Computed values

Q: What does r²SCAN give for Cs3Hg4F13 (cesium mercury fluoride) (space group No. 139)?
A: The average volume per atom is 17.5 Å^3/atom.

Q: What does r2SCAN+rVV10 give for Na3Mn3BiP2 (sodium manganese bismuth phosphide) (space group No. 59)?
A: The density is 4.49 g/cm^3 and the cohesive energy is 3.15 eV per atom.

Q: What does r2SCAN+rVV10 give for TaMn4As4F (space group No. 82)?
A: The largest atomic magnetic moment is 3.96 μ_B, the saturation magnetization is 0.00 T and the magnetic energy difference ΔE = E_other − EFM (lowest-energy other order) is -104 meV per magnetic atom.

Q: What does r²SCAN give for TiVMoB7 (space group R-3m)?
A: The average volume per atom is 8.2 Å^3/atom.

Task: estimate the PBE result for BaNdTi2O6 (barium neodymium titanium oxide) (space group No. 123).
Answer: modulus of rigidity (G) 94 GPa and Young modulus 239 GPa

Task: estimate the r²SCAN result for Ga2B3P5O20 (space group No. 1).
Answer: density 2.97 g/cm^3, energy relative to the most stable decomposition products 17 meV per atom and cohesive energy 5.66 eV per atom

Task: estimate the PBE result for Li2Pt intermetallic (space group No. 225).
Answer: density 6.61 g/cm^3 and cohesive energy 3.15 eV per atom

Task: estimate the r²SCAN result for LaAuAl intermetallic (space group No. 44).
Answer: density 8.47 g/cm^3, energy relative to the most stable decomposition products -20 meV per atom and density of states at the Fermi level 0.50 per eV per atom

Task: estimate the r²SCAN result for MgOsSi (magnesium osmium silicide) (space group No. 62).
Answer: bulk modulus 164 GPa

Task: estimate the r²SCAN result for Lu4O5I2 (space group No. 115).
Answer: ΔEf -3.21 eV per atom

Q: What does PBE give for YFe3Pt2 (space group P6/mmm)?
A: The largest atomic magnetic moment is 2.65 μ_B, the saturation magnetization is 0.00 T, the spin polarization ratio at the Fermi energy (absolute value) is 0.0 % and the magnetic energy difference ΔE = E_other − EFM (lowest-energy other order) is -12.3 meV per magnetic atom.

Task: estimate the r²SCAN result for LuNpO4 (lutetium neptunium oxide) (space group No. 123) (remark: the magnetic order is undecided).
Answer: largest atomic magnetic moment 1.91 μ_B, saturation magnetization 0.32 T and magnetic energy difference ΔE = E_other − EFM (lowest-energy other order) 1 meV per magnetic atom

Task: estimate the PBE result for AgFe2VO6 (silver iron vanadium oxide) (space group No. 24).
Answer: density 3.64 g/cm^3, energy relative to the most stable decomposition products 29 meV per atom and cohesive energy 5.11 eV per atom

Task: estimate the PBE result for CaBr2 (calcium bromide) (space group No. 164).
Answer: average volume per atom 38.1 Å^3/atom
As measured, CaBr2 (Pnnm) has a volume of 32.74 Å³/atom (diffraction).

Q: What does HSE06 give for Cs2BiSbSe4 (space group No. 4)?
A: The calculated band gap Eg is 1.77 eV.

Task: estimate the r2SCAN+rVV10 fit to orders result for CsMnI3 (cesium manganese iodide) (space group No. 221).
Answer: magnon bandwidth from energy mapping 17 meV, Curie–Weiss temperature ΘCW from exchange parameters fitted to magnetic orderings -273 K and magnon velocity vm by energy-mapping analysis 8.3 km/s
As measured, CsMnI3 (P63/mmc) has a Curie-Weiss temperature of -165 K (Curie-Weiss fit above 190 K, magnetic susceptibility).

Task: estimate the HSE06 result for Cs2AuO2I (space group P21/m).
Answer: calculated band gap Eg 3.44 eV

Task: estimate the r²SCAN result for NiPS (space group C2/c).
Answer: magnetization M 0.00 Bohr magnetons per atom

Q: What does PBE give for C14 ScMn2 (space group No. 194)?
A: The largest atomic magnetic moment is 1.65 μ_B, the saturation magnetization is 0.00 T, the spin polarization ratio at the Fermi energy (absolute value) is 0.0 % and the magnetic energy difference ΔE = E_other − EFM (lowest-energy other order) is -40 meV per magnetic atom.

Task: estimate the r²SCAN result for PmIr2P2 (promethium iridium phosphide) (space group No. 129) (remark: 4f moments left out).
Answer: magnetization M 0.00 Bohr magnetons per atom

Q: What does r2SCAN+U give for Ba14Mn14WO31 (space group F23)?
A: The ΔEf is -2.38 eV per atom.

Q: What does PBE give for LiF3 (lithium fluoride) (space group No. 166)?
A: The density is 2.25 g/cm^3, the energy relative to the most stable decomposition products is 41 meV per atom and the cohesive energy is 2.70 eV per atom.

Q: What does r2SCAN+U give for Li2FeCrO4 (lithium iron chromium oxide) (space group No. 166)?
A: The density is 4.31 g/cm^3.

Task: estimate the r2SCAN+U+rVV10 result for KFeCl4 (potassium tetrachloroferrate(III)) (space group No. 11).
Answer: calculated band gap Eg 2.69 eV

Task: estimate the r²SCAN result for LiSc2Rh5B2 (lithium scandium rhodium boride) (space group No. 123).
Answer: magnetization M 0.00 Bohr magnetons per atom

Q: What does PBE give for BaPd(IO3)4 (space group P1)?
A: The average volume per atom is 18.1 Å^3/atom.
As measured, it has a volume of 16.60 Å³/atom (293 K, diffraction).

Task: estimate the r²SCAN result for AlTaO4 (aluminum tantalate) (space group No. 12).
Answer: magnetization M 0.00 Bohr magnetons per atom

Q: What does r2SCAN+U give for NiMnTeO6 (space group No. 149)?
A: The ΔEf is -1.43 eV per atom.

Task: estimate the r²SCAN result for NaCrH4 (sodium chromium hydride) (space group No. 113).
Answer: average volume per atom 10.0 Å^3/atom

Task: estimate the a study of an altermagnet's splitting in HSE06 (with r2SCAN's k-mesh correction) result for LaCu2O4 (lanthanum copper oxide) (space group No. 15).
Answer: HSE06-calculated average altermagnetic (AM) splitting of opposite-spin bands 0.037 eV

Task: estimate the r2SCAN+rVV10 result for HgAu2S2 (space group C2/c).
Answer: average volume per atom 24.5 Å^3/atom

Task: estimate the GW (G₀W₀@r2SCAN) result for CaO2 (calcium peroxide) (space group No. 33).
Answer: calculated band gap Eg 7.04 eV